Computed values

Crystal; Symmetry; expt.; Theory; Volume [Å³/atom]
Ga5 Pt1 Rh4; P4/mmm, no. 123; -; r2SCAN; 14
Mg2 Sn3; Imma, no. 74; -; r2SCAN; 25
Ga2 O6 Os1; P4_2/mnm, no. 136; -; r2SCAN; 10
Nb1 O4 Rb1 Sr1; P2_1/m, no. 11; -; r2SCAN; 21
WRuPt4; C2/m; -; r2SCAN; 15
Ga2 Ir1 Rh1 Sr1; P4/nmm, no. 129; -; r2SCAN; 19
Ce1 Cu3 Mn4 O12; Im-3, no. 204; -; r²SCAN+U; 10
C5H6MnN8; Fdd2, no. 43; volume 11.26 Å³/atom (103 K, diffraction); r²SCAN+rVV10; 11
Mn4O7; P-1; -; r²SCAN+U; 10
Ba2 N8 Sr1 U3; R3m, no. 160; -; r2SCAN; 19
quadruple perovskite BiMn7O12; C2/m, no. 12; -; r²SCAN+U; 10
In2 Mg1 Sn2; P4/mbm, no. 127; -; r2SCAN; 27
Mo1 Si4 Ti1; C2/m, no. 12; -; r2SCAN; 14
Co4 Ni2 Y3; P-6m2, no. 187; -; r2SCAN; 17
Nb4 Rh1 S8; P6_3/mmc, no. 194; -; r2SCAN; 18
In6 Pd1 Pt10; C2/m, no. 12; -; r2SCAN; 17
Hf1 Mo1 Si1; Pnma, no. 62; -; r2SCAN; 16
Y2NiPt; P21/m; -; r2SCAN; 21
Be1 Cd1 Zr1; Cmcm, no. 63; -; r2SCAN; 17
F9 Ga2 In3; R-3c, no. 167; -; r2SCAN; 16
Cs1 Se3 Ta1; P6_3mc, no. 186; -; r²SCAN+rVV10; 30
Au1 Ge1 Sb2; I-42d, no. 122; -; r²SCAN+rVV10; 29
Ac2 Li1 Pu1 S5; Cmc2_1, no. 36; -; r2SCAN; 24
SrMg2Ga2; I4/mmm; -; r2SCAN; 24